DFT results

* FeC$_{2}$N$_{2}$S$_{2}$ [C2/m, no. 12], uniaxial strain ε = +1.5% along [100]: r²SCAN+rVV10 (remark: not the ground state) maximum local spin moment 3.402 μ_B, elastic strain energy 1.401 meV/atom, stress along the uniaxial loading direction (positive for tension) 1.869 GPa; vs experimental value: unstrained FeC2N2S2 (C2/m): ordered moment = 4.95 μB (for Fe, 10 K, neutron powder diffraction)
* 3R-molybdenum ditelluride: optB88-vdW calculated lowest direct band-gap energy E$_{dir}$ 1.067 eV; vs experimental value: MoTe2 (P63/mmc): smallest direct gap = 1.06 eV (roughly, as the A exciton's energy, at an unstated temperature, by spectroscopic ellipsometry, on exfoliated multilayer flakes)
* Au$_{3}$PS$_{4}$ [Pmn2$_{1}$, no. 31]: HSE calculated lowest direct band-gap energy E$_{dir}$ 2.339 eV
* CoCuIn$_{3}$ [P3m1, no. 156], (11-20) in-plane biaxial strain of +2%: r²SCAN lattice parameter a 4.477 angstrom, unit-cell parameter c 5.431 angstrom, ρ$_{calc}$ 8.384 g/cc, mean distance to the closest neighbouring atom 2.649 angstrom, shortest center-to-vertex distance in the Cu coordination polyhedron 2.682 angstrom, first-shell Cu bond distance (max.) 3.050 angstrom
* NbSi$_{2}$C$_{3}$ [Imm2, no. 44]: GGA-PBEsol formation energy per atom 0.1 eV per atom
* MgCuZn$_{2}$ [Cmmm, no. 65]: MACE-MPA-0 (machine-learned potential) (remark: without LO-TO splitting) ω$_{max}$(Γ) 272 1/cm
* TaW$_{2}$B$_{6}$ [R-3m, no. 166], uniaxial strain ε = -0.5% along [11-20]: r²SCAN mean density of states in a window of roughly ±0.2 eV centred on E$_{F}$ 0.284 states/eV per atom, elastic strain energy 0.308 meV/atom, stress along the uniaxial loading direction (positive for tension) -2.465 GPa
* KCuH$_{2}$ [C2/m, no. 12], uniaxial strain ε = +1% along [001]: r²SCAN (remark: without LO-TO splitting) ω$_{max}$(Γ) 1387 1/cm
* 3C-aluminum nitride, under 4 GPa: HSE calculated lowest direct band-gap energy E$_{dir}$ 5.749 eV; vs experimental value: AlN (F-43m): smallest direct gap = 5.93 eV (film, spectroscopic ellipsometry)
* NaAg$_{3}$HfS$_{4}$ [P-43m, no. 215]: AM05 formation energy per atom -0.7 eV per atom
* half-Heusler ScAuSn, uniaxial strain ε = -2% along [001]: HSEsol calculated lowest direct band-gap energy E$_{dir}$ 1.641 eV
* TaMn [Pm-3m, no. 221]: vdW-DF3-opt2 mean density of states in a window of roughly ±0.2 eV centred on E$_{F}$ 0.274 states/eV per atom, average band velocity magnitude at E$_{F}$ 6.470 10⁵ m/s
* ScPt$_{2}$In [I-4m2, no. 119]: GGA-PBEsol B$_{0}$ 164 GPa
* stannite Cu$_{2}$ZnSiTe$_{4}$, +1.5% strain along [110], no Poisson relaxation: r²SCAN elastic strain energy 1.817 meV/atom, stress along the uniaxial loading direction (positive for tension) 1.438 GPa
* hcp Ag [P63/mmc], +4.5% shear strain between [0001] and [11-20]: EAM (force field) lowest zone-center optical phonon frequency (negative if imaginary) 74.88 1/cm
* Ru$_{2}$RhNiAl$_{4}$ [Pmm2, no. 25], -3% strain along [100], no Poisson relaxation: r²SCAN (remark: doubtful: the average over energy may be far from the value at the Fermi level itself, and can even change the other way) mean density of states in a window of roughly ±0.2 eV centred on E$_{F}$ 0.206 states/eV per atom
* Ti$_{6}$ZnSb$_{2}$ [P-62m, no. 189]: r²SCAN basal-plane resistivity due to electron-phonon scattering at 300 K 137.0 micro-ohm cm, c-axis ρ$_{e}$-ph at 300 K 24.02 micro-ohm cm, dimensionless electron–phonon coupling λ$_{el}$-ph 0.205, electron mean free path λ (300 K) 4.815 nm
* Rh2CuAl [Fm-3m]: RPA@PBEsol (remark: doubtful: it includes the strain energy of another functional's geometry) formation energy per atom -0.5 eV per atom
* MgZn3Se2Te2 [P3m1], -3.6% biaxial strain in the (0001) plane: HSE calculated bandgap 1.5 eV
* La$_{2}$NiSb [Amm2, no. 38]: GGA-PBEsol B$_{0}$ 60 GPa
* Li$_{2}$NaInI$_{4}$ [P2/m, no. 10]: MVS calculated lowest direct band-gap energy E$_{dir}$ 3.002 eV
* Sc$_{3}$RhNi$_{2}$ [P4/mmm, no. 123]: HSE12s calculated bandgap 0.0 eV
* InAlAsSb [Pmm2, no. 25], uniaxial strain ε = +2.4% along [010]: MACE-MPA-0 (machine-learned potential) lowest zone-center optical phonon frequency (negative if imaginary) 40.04 1/cm
* Mo2In3Sb [Fmm2]: rSCAN mean density of states in a window of roughly ±0.2 eV centred on E$_{F}$ 0.407 states/eV per atom